DFT results

Calculations on AlRhMg (P4/nmm) with r2SCAN+rVV10 (remark: the magnetic order is undecided) yield a largest atomic moment of 0.20 μB, a magnetisation of 0.06 T, a size of the spin polarisation at Fermi level of 2 % and a lead of parallel spins over the best other order of 1.5 meV per magnetic atom. With r2SCAN meta-GGA, we obtain for Hf2S3 (R3m) (remark: the magnetic order is undecided) a largest atomic moment of 0.24 μB, a magnetisation of 0.17 T, a size of the spin polarisation at Fermi level of 20 % and a lead of parallel spins over the best other order of 1 meV per magnetic atom. Calculations on MnNbSi (P-62m) with r2SCAN meta-GGA yield a largest atomic moment of 2.82 μB, a magnetisation of 0.00 T, a size of the spin polarisation at Fermi level of 0.0 % and a lead of parallel spins over the best other order of -80 meV per magnetic atom. In the lab, Fe2N (Pbcn) shows an ordered moment of 0.06 μB (for Fe, average moment per Fe). In the lab, Fe2N (ζ, Pbcn) shows a saturation moment per atom of 0.033 μB (0 K). Calculations on Fe2N (P63/mmc) with r2SCAN meta-GGA yield a largest atomic moment of 2.80 μB, a magnetisation of 0.00 T, a size of the spin polarisation at Fermi level of 0.0 % and a lead of parallel spins over the best other order of -132 meV per magnetic atom. Calculations on Cu2YNaO4 (P4/mmm) with HSE06 hybrid DFT yield a largest atomic moment of 0.65 μB and a magnetisation of 0.00 T. Calculations on Sc3Li3Ge2As (P-62m) with r2SCAN meta-GGA (remark: the magnetic order is undecided) yield a largest atomic moment of 0.14 μB, a magnetisation of 0.05 T, a size of the spin polarisation at Fermi level of 68 % and a lead of parallel spins over the best other order of 3 meV per magnetic atom. Calculations on NiVP (Pnma) with r2SCAN meta-GGA yield a largest atomic moment of 1.28 μB, a magnetisation of 0.00 T, a size of the spin polarisation at Fermi level of 0.0 % and a lead of parallel spins over the best other order of -39 meV per magnetic atom. With HSE06 hybrid DFT, we obtain for Li3CoF5 (P3) a largest atomic moment of 2.65 μB and a magnetisation of 0.14 T. With r2SCAN meta-GGA, we obtain for Hf2TiCS2 (R-3m) (remark: the magnetic order is undecided) a largest atomic moment of 0.37 μB, a magnetisation of 0.00 T, a size of the spin polarisation at Fermi level of 0.0 % and a lead of parallel spins over the best other order of -3 meV per magnetic atom. Calculations on Li2NiF4 (Cmmm) with r2SCAN+U (remark: the magnetic order is undecided) yield a largest atomic moment of 1.73 μB, a magnetisation of 0.00 T and a lead of parallel spins over the best other order of 0.0 meV per magnetic atom. Calculations on K2MnAsCl (P4/nmm) with r2SCAN+rVV10 yield a largest atomic moment of 4.08 μB, a magnetisation of 0.00 T and a lead of parallel spins over the best other order of -382 meV per magnetic atom. As measured, CoF2 (P42/mnm) has an ordered moment of 2.57 μB (for Co, at a low temperature). Calculations on rutile CoF2 with r2SCAN+U yield a largest atomic moment of 2.64 μB, a magnetisation of 0.00 T and a lead of parallel spins over the best other order of -12 meV per magnetic atom. Measurements on FeO2H (α (goethite), Pnma) find an ordered moment of 4 μB (for Fe). Measurements on FeO2H (goethite, Pnma) find a saturation magnetisation of 0.0025 T (weak moment from uncompensated spins at vacancies). With r2SCAN+rVV10, we obtain for ε-FeO2H a largest atomic moment of 3.76 μB, a magnetisation of 0.00 T and a lead of parallel spins over the best other order of -293 meV per magnetic atom. Calculations on V2ZrH4 (I41/a) with r2SCAN meta-GGA (remark: the magnetic order is undecided) yield a largest atomic moment of 0.26 μB, a magnetisation of 0.00 T, a size of the spin polarisation at Fermi level of 0.0 % and a lead of parallel spins over the best other order of 0.0 meV per magnetic atom. Calculations on IrAlO4 (Cmmm) with r2SCAN meta-GGA yield a largest atomic moment of 0.67 μB, a magnetisation of 0.00 T, a size of the spin polarisation at Fermi level of 0.0 % and a lead of parallel spins over the best other order of -84 meV per magnetic atom. Calculations on VSnCs2Br6 (Fm-3m) with r2SCAN+U+rVV10 yield a largest atomic moment of 2.59 μB, a magnetisation of 0.00 T and a lead of parallel spins over the best other order of -2.9 meV per magnetic atom.